DFT results

crystal  symmetry  system  method  remark  result  measured
Ta3Mn7FeAl  P3m1  -  DFT (PBEsol)  -  formation energy per atom -0.29 eV/atom  -
Zr$_{5}$Tl  Cmmm, orthorhombic  -  DFT (r2SCAN)  -  cell parameter a 4.461 Å; b 13.93 Å; lattice parameter c 4.416 Å; density 7.995 g/cm³; mean distance to the closest neighbouring atom 3.139 Å; shortest Zr nearest-neighbour distance 3.139 Å  -
HfAu$_{4}$Zn  C2/m, monoclinic  -  DFT (LDA)  -  calculated bandgap 0.00 eV  -
AgIrPt4Al8  P2/m  -  DFT (r2SCAN)  -  average nearest-neighbor distance at the 14-coordinate Ag site 2.825 Å  -
Ca$_{3}$Cu$_{2}$Hg$_{2}$P$_{4}$  P$\bar{3}$m1, trigonal  -  DFT (PBEsol)  -  density 5.914 g/cm³; mean distance to the closest neighbouring atom 2.592 Å; cell parameter a 4.124 Å; lattice parameter c 14.72 Å; average nearest-neighbor distance at the 4-coordinate Hg site 2.637 Å  -
Sn$_{2}$Ge$_{3}$Se$_{2}$Te$_{3}$  Imm2, orthorhombic  ε_[001] = +1.5%, uniaxial  DFT (r2SCAN)  -  volume 28.5 Å3/atom  -
C4HClN2S2  P21/c  at 1.5 GPa  vdW-DF2  -  volume 15.5 Å3/atom  C4HClN2S2 (P21/c) at ambient pressure: volume = 16.40 Å³/atom (100 K, diffraction)
HfSeS$_{4}$  P2/m, monoclinic  -  HSE06+D3  -  volume 22.2 Å3/atom  -
Ti$_{2}$Fe$_{2}$Rh$_{2}$GaAl  P$\bar{4}$m2, tetragonal  shear strain of +4.5% between the [100] and [001] directions  r2SCAN+rVV10  -  strain energy per atom 11.09 meV atom⁻¹; τ$_{shear}$ 6.088 GPa  -
TlPS$_{3}$  Immm, orthorhombic  -  DFT (PBEsol)  -  volume 23.6 Å3/atom  volume = 24.65 Å³/atom (diffraction)
SrLaPt$_{2}$P$_{2}$  P$\bar{3}$m1, trigonal  under biaxial strain of +1% in the (0001) plane  HSEsol  -  calculated bandgap 0.00 eV  -
Cu$_{5}$Pt$_{7}$  P3m1, trigonal  -  DFT (r2SCAN)  -  volume 14.1 Å3/atom  -
CoRh$_{2}$Se$_{4}$  C2/m, monoclinic  -  hybrid DFT (HSE06)  -  maximum site-projected spin moment 2.470 Bohr magnetons  -
CaMgMo2N6  P1  +1% biaxial strain in the (010) plane  SCAN  -  CBM effective mass 0.81 m0  -
Ru$_{4}$Co$_{5}$Ni  P$\bar{6}$m2, hexagonal  -  DFT (PBEsol)  -  density 10.71 g/cm³; mean distance to the closest neighbouring atom 2.470 Å; cell parameter a 2.604 Å; lattice parameter c 20.01 Å; average nearest-neighbor distance at the 12-coordinate Ru site 2.584 Å  -
Ca$_{2}$MgCu$_{2}$  Immm, orthorhombic  -  PET-OMat-S (machine-learned potential)  -  lowest zone-centre optic mode frequency (negative when imaginary) 106.2 cm^-1  -
Ir$_{3}$CuAl$_{4}$  P2/m, monoclinic  -  MACE-MPA-0 (machine-learned potential)  -  formation energy per atom -0.69 eV/atom  -
YPd$_{6}$Sb  P4/mmm, tetragonal  ε_[001] = -2.4%, uniaxial  DFT (PBEsol)  -  electronic density of states near the Fermi level (within about 0.2 eV) 0.376 states/eV per atom; strain energy per atom 3.788 meV atom⁻¹; tension-positive uniaxial stress -2.917 GPa  -
Ni$_{3}$PdInBi  P$\bar{6}$m2, hexagonal  -  DFT (PBEsol)  -  electronic density of states near the Fermi level (within about 0.2 eV) 0.757 states/eV per atom  -
Sc$_{4}$BiS$_{3}$  Pmmm, orthorhombic  -  optB88-vdW  doubtful: it includes the strain energy of another functional's geometry  formation energy per atom -1.73 eV/atom  -
La$_{3}$CrReO$_{9}$  P$\bar{1}$, triclinic  -  DFT (r2SCAN)  -  maximum site-projected spin moment 2.640 Bohr magnetons  -
LaAlPAs  Cm, monoclinic  -  DFT (r2SCAN)  -  CBM effective mass 0.39 m0  -
Zr$_{3}$Ti$_{3}$Ir$_{2}$  R32, rhombohedral  -  PBEsol+DMFT  -  largest persistent d-electron local moment in the paramagnet 0.192 Bohr magnetons; max. instantaneous d moment 1.624 Bohr magnetons; m*/m$_{band}$ 1.123  -
Ca$_{4}$Ni$_{4}$Cd  C2/m, monoclinic  cell parameters taken from Ca$_{4}$Ni$_{4}$Ga  DFT (r2SCAN)  -  electronic density of states near the Fermi level (within about 0.2 eV) 0.476 states/eV per atom  -